PBEsol gives cubic NbC (space group Pm-3m) a V/N of 13.6 Å³/atom. Experimentally, NbC (Fm-3m) has a volume of 11.16 Å³/atom (diffraction). GFN1-xTB (tight binding) gives zinc-blende BeSe (+0.75% uniaxial strain along [111]) a V/N of 17.1 Å³/atom. SevenNet-l3i5 (machine-learned potential) gives orthorhombic TiSiO<sub>4</sub> (space group Cmmm) a V/N of 9.3 Å³/atom. PBE predicts that ZrNiSn half-Heusler has a V/N of 19.4 Å³/atom. Experimentally, it has a volume of 19.04 Å³/atom (diffraction). PBEsol gives CaCN2 (space group C2/m) a V/N of 14.3 Å³/atom. Measurements on CaCN2 (R-3m) find a volume of 14.54 Å³/atom (diffraction). rSCAN predicts that trigonal CuAl<sub>2</sub> (space group P-3m1) has a V/N of 14.3 Å³/atom. In the lab, CuAl2 (I4/mcm) shows a volume of 14.96 Å³/atom (diffraction). PET-OMAD-S (machine-learned potential) predicts that hexagonal close-packed Li has a V/N of 20.3 Å³/atom. When it is measured, the volume is 21.34 Å³/atom (78 K, diffraction). r2SCAN gives trigonal GaCu (space group P3m1) a V/N of 14.0 Å³/atom. r2SCAN gives Ti2NbVN4 (space group Cmmm) a V/N of 9.6 Å³/atom. PET-OMat-S (machine-learned potential) predicts that rock-salt CaS (space group Fm-3m) (-1.6% biaxial strain in the (111) plane) has a V/N of 22.9 Å³/atom. In the lab, unstrained CaS (Fm-3m) shows a volume of 23.03 Å³/atom (diffraction). PBEsol predicts that NaCl-type AgCl has a V/N of 20.2 Å³/atom. Measurements on it find a volume of 21.33 Å³/atom (diffraction). PBEsol gives tetragonal ordered ZnS<sub>0.5</sub>Te<sub>0.5</sub> (space group P-4m2) (+2.4% biaxial strain in the (001) plane) a V/N of 23.8 Å³/atom. PBEsol+D3(BJ) predicts that cubic Li<sub>3</sub>Sb (space group Fm-3m) has a V/N of 16.0 Å³/atom. When it is measured, the volume is 17.75 Å³/atom (diffraction). PBEsol predicts that wurtzite BP (+3% uniaxial strain along [0001]) has a V/N of 11.9 Å³/atom. Measurements on unstrained BP (F-43m) find a volume of 11.68 Å³/atom (diffraction). PBE predicts that D022 TaAl<sub>3</sub> (at 6 GPa) has a V/N of 15.3 Å³/atom. Experimentally, TaAl3 (I4/mmm) at ambient pressure has a volume of 15.75 Å³/atom (293 K, diffraction). LDA predicts that cubic ordered Sc<sub>0.75</sub>Al<sub>0.25</sub>N (space group Pm-3m) has a V/N of 10.4 Å³/atom.